Calculated properties

We ran LDA on OsTlOCl4 (C2/m) and found that its density of states within about 0.2 eV of the Fermi level is 0.468 states/eV per atom.
We ran TASK on chalcostibite CuSbS2 (Pnma) (+3% uniaxial strain along [100]) and found that its theoretical smallest direct gap is 1.320 eV. Experiment gives unstrained CuSbS2 (Pnma) a smallest direct gap of 1.45 eV (powder, diffuse reflectance).
We ran MACE-MPA-0 (machine-learned potential) on Cr3Si-type Nb3Rh ((111)-plane biaxial strain: +2%, cell clamped out of plane) and found that its lowest optical phonon at the zone centre (negative if imaginary) is 94.46 cm⁻¹.
We ran r2SCAN on monoclinic Cd4Zn2SeS3Te2 (C2) ((001) in-plane biaxial strain of -4.5%) and found that its volume is 25.8 Å³ per atom.
We ran r2SCAN on triclinic Cd2SnPbPBi3 (P1) (at the lattice parameters of Cd2SnPbPSb3) and found that its theoretical band gap is 0.00 eV.
When hexagonal Al3Y2GaN6 (P-6m2) is calculated with r2SCAN, the theoretical smallest direct gap is 1.944 eV.
When orthorhombic AuInSn (Ima2) is calculated with PBEsol (remark: without LO-TO splitting), the highest zone-center phonon frequency is 144 cm⁻¹.
We ran r2SCAN on orthorhombic Cu2SnTe3 (Imm2) (at 6 GPa) and found that its lattice constant a is 4.230 Å, its lattice constant b is 12.60 Å, its lattice constant c is 5.889 Å, its density is 6.652 g/cm³, its mean distance to the nearest neighbour is 2.527 Å and its shortest distance from Te to its first shell of neighbours is 2.487 Å. As measured, Cu2SnTe3 (Imm2) has a = 4.274, b = 12.833 Å (powder XRD, on the paper's own axes). As measured, Cu2SnTe3 (cubic, F-43m) at ambient pressure has a density of 6.29 g/cm³ (calculated from X-ray cell).
We ran PET-OMat-S (machine-learned potential) on RuRh2Pt (I-4m2) (+0.5% uniaxial strain along [001]) and found that its volume is 14.3 Å³ per atom.
We ran PBEsol on rhombohedral MgCdZn3S5 (R3m) (uniaxial strain ε = +2% along [1-100]) (remark: without LO-TO splitting) and found that its highest zone-center phonon frequency is 385 cm⁻¹.
When orthorhombic HfTiNb8 (Cmmm) ((010) in-plane biaxial strain of +1.5%) is calculated with HSE06, the volume is 18.4 Å³ per atom.
When Mg2Al2S3Te2 (P-3m1) is calculated with MACE-MPA-0+D3(BJ) (machine-learned potential), the shear modulus (Hill average) is 18.99 GPa, the Young's modulus (Hill average) is 49.16 GPa, the elastic constant C11 is 87.56 GPa, the elastic constant C12 is 34.36 GPa, the elastic constant C13 is 15.03 GPa and the elastic constant C33 is 63.97 GPa.
We ran PET-OMat-S (machine-learned potential) on Ag3VS3Se (R3m) and found that its shear modulus (Hill average) is 13.69 GPa, its Young's modulus (Hill average) is 34.49 GPa, its elastic constant C11 is 36.94 GPa, its elastic constant C12 is 11.99 GPa, its elastic constant C13 is 18.94 GPa and its elastic constant C33 is 44.83 GPa.
We ran HSE06 on tetragonal LiSrSb (P4/nmm) and found that its theoretical smallest direct gap is 1.306 eV.
When AlIn2GaO6 (P-6m2) is calculated with PET-OMat-S (machine-learned potential) (remark: without LO-TO splitting), the highest zone-center phonon frequency is 699 cm⁻¹.
When tetragonal Rh3Si (I4/mcm) is calculated with MS-PBEl, the theoretical band gap is 0.00 eV.